1. ZrGa2 (I4_1/amd): r²SCAN bulk modulus B 108 GPa
2. K2PbP4O12 (I-4): r²SCAN density ρ 3.53 g/cm3, energy above the lowest-energy combination of other phases -10 meV per atom, cohesive energy 5.08 eV per atom [experimental value: density = 3.524 g/cm³ (tetragonal, X-ray diffraction)]
3. CuTaRe2S4 (P-1): r²SCAN cell volume per atom 17.2 Å³/atom
4. elpasolite Cs2NaYCl6: r²SCAN calculated bandgap energy 5.64 eV
5. cubic Laves phase ScIr2: r²SCAN magnetic moment 0.00 μB per atom
6. TaGa3 (I4/mmm), (112) surface plane: r²SCAN work function φ 4.41 eV
7. Sc2Co3Cu (R-3m): r²SCAN magnetic moment 0.56 μB per atom
8. GaSb, doped with 10^19.75 cm⁻³ Be, grown at 700 °C with anion share 0.95 and 10^−0.5 bar of hydrogen, annealed at 550 °C: VASP (PBEsol with hybrid band edges) log₁₀(p/cm⁻³) 19.75, decimal logarithm of the compensation charge density in cm⁻³ 16.99, decimal logarithm of the solubility in atoms per cubic centimetre 20.11, supersaturation of the dopant -0.182 eV
9. Ag6Cr2O9 (Fm-3m), neutral O vacancy: r²SCAN+U vacancy-induced change in total magnetic moment 0.00 Bohr magnetons
10. W2P3 (C2/m): r²SCAN cell volume per atom 15.6 Å³/atom
11. CaMgSi2O6 (P-1): r²SCAN cell volume per atom 12.1 Å³/atom [experimental value: CaMgSi2O6 (C2/c): volume = 10.98 Å³/atom (diffraction)]
12. CuSiBS4 (I-4): r²SCAN+rVV10 density ρ 3.30 g/cm3, cohesive energy 4.45 eV per atom
13. AgZn2GaSe4 (I-42m), neutral Se vacancy: r²SCAN+rVV10 vacancy-induced change in total magnetic moment 0.00 Bohr magnetons
14. CdTe, doped with 10^16.65 cm⁻³ Sb, grown at 800 °C with anion share 0.2: HSE (33% exact exchange) defect energies in mass action log₁₀(p/cm⁻³) 15.73, decimal logarithm of the compensation charge density in cm⁻³ 14.74, supersaturation of the dopant -0.700 eV
15. InNbS2 (P-6m2), (0001) surface, another cut: r²SCAN surface energy σ 0.35 J/m2
16. NC–Si(O)–NH–Si–CH3 dimers at +1% strain: r²SCAN ΔSCF with a full core hole shift in 2p binding energy of the Si atom on the right 0.76 eV
17. stetindite (CeSiO4): HSE06 calculated minimum direct band gap 3.23 eV
18. Zn2ThSi4O12 (P4/nbm): NEVPT2 position of the ³T_2(³F) band of Ni²⁺ 0.75 eV, Ni²⁺ ³T_1(F) absorption band energy 1.38 eV, Ni²⁺ ³A_2 → ³T_1(P) transition energy 3.09 eV
19. chloromagnesite (MgCl2): a fit to the RPA's screening (on r²SCAN's bands) range-separation parameter μ 1.28 Å⁻¹
20. TiS2 (Immm), (001) surface plane: PBE surface energy σ 0.01 J/m2
21. PbThI6 (R-3): r²SCAN+rVV10 magnetic moment 0.00 μB per atom
22. Cs2PdCl4 (I4/mmm), (112) surface plane: r²SCAN+rVV10 surface energy σ 0.19 J/m2
23. Ni4As3Se2 (R3m): PBEsol density ρ 7.42 g/cm3, electronic density of states at the Fermi level N(EF) 0.51 per eV per atom
24. CsMo2As2 (I4/mmm), no spin: r²SCAN+rVV10 cell volume per atom 24.0 Å³/atom
25. BaCuSb (P4/nmm): r²SCAN density ρ 6.23 g/cm3, energy above the lowest-energy combination of other phases 107 meV per atom, cohesive energy 3.56 eV per atom, electronic density of states at the Fermi level N(EF) 0.12 per eV per atom
26. LaThAl4 (P6/mmm): r²SCAN cell volume per atom 24.5 Å³/atom
27. AgGeCl3 (R3): HSE06 calculated minimum direct band gap 3.48 eV
28. Mg2ZnO3 (P-3m1): r²SCAN, from the elastic constants longitudinal sound velocity vl (polycrystalline average) 8.12 km s⁻¹, S-wave velocity VS of the polycrystalline aggregate 4.68 km s⁻¹, Debye temperature (TD) derived from the elastic tensor 727 K
29. GaN: GaN with 1 Mg, 2 O and 1 H added, and 1 N removed, in charge state −2, structure 595bc6: our DFT code (PBEsol) E − E_initial -0.73 eV
30. MoP (P-6m2): PBE density ρ 7.25 g/cm3, energy above the lowest-energy combination of other phases -116 meV per atom, cohesive energy 5.58 eV per atom, electronic density of states at the Fermi level N(EF) 0.40 per eV per atom [experimental value: density = 7.34 g/cm³ (hexagonal, 298 K)]
31. GaSb:Zn ([Zn] = 10^19.6 cm⁻³, growth temperature 700 °C, anion share 0.05): VASP (PBEsol) log₁₀(p/cm⁻³) 19.95, decimal logarithm of the compensation charge density in cm⁻³ 15.89, decimal logarithm of the solubility in atoms per cubic centimetre 20.57, supersaturation of the dopant -0.457 eV
32. YBiO2Cl2 (P4mm): r²SCAN calculated minimum direct band gap 3.44 eV